DFT results

Task: estimate the r2SCAN+rVV10 result for HfSe$_2$S$_3$ (Cmcm).
Answer: mean atomic volume 23.1 A^3/atom

Task: estimate the GGA-PBE result for LaNi$_2$Si (R$\bar{3}$m).
Answer: mean atomic volume 17.6 A^3/atom
In the lab, it shows a volume of 17.63 Å³/atom (293 K, diffraction).

Q: What does r²SCAN give for Th2CO2 (P-3m1)?
A: The theoretical VBM–CBM gap is 1.49 eV.

Task: estimate the r2SCAN+rVV10 result for PbSn2BrF5 (Cm).
Answer: mean atomic volume 18.3 A^3/atom

Q: What does r2SCAN+U give for K$_2$FeO$_4$ (potassium ferrate(VI)) (Fd$\bar{3}$m)?
A: The mean atomic volume is 16.1 A^3/atom.

Q: What does r2SCAN+rVV10 give for Bi$_2$InS$_4$Cl (C2/m)?
A: The mass density is 6.23 g/cm^3, the energy above the convex hull of competing phases is -17 meV per atom and the cohesive energy per atom is 3.39 eV/atom.

Task: estimate the r2SCAN+rVV10 result for Pd4S (I41/amd).
Answer: mean atomic volume 15.5 A^3/atom

Q: What does r²SCAN give for Sr$_4$Ni$_3$O$_9$ (Imm2)?
A: The mass density is 5.53 g/cm^3 and the cohesive energy per atom is 5.01 eV/atom.

Q: What does HSE06 give for NiWN$_2$ (P6$_3$/mmc)?
A: The theoretical minimum direct band gap is 0.98 eV.

Q: What does GGA-PBE give for LiSr$_2$Fe$_2$N$_3$ (C2/c)?
A: The maximum magnetic moment on an individual atom is 1.84 μ_B, the magnetization is 0.00 T and the magnetic energy difference ΔE = E$_{other}$ − E$_{FM}$ (lowest-energy other order) is -170 meV per magnetic atom.

Q: What does r²SCAN give for LiTcIr$_2$ (P$\bar{6}$m2)?
A: The shear modulus is 109 GPa and the Young modulus is 275 GPa.

Task: estimate the HSE06 result for Rb$_3$AsTe$_3$ (P$\bar{1}$).
Answer: theoretical VBM–CBM gap 2.10 eV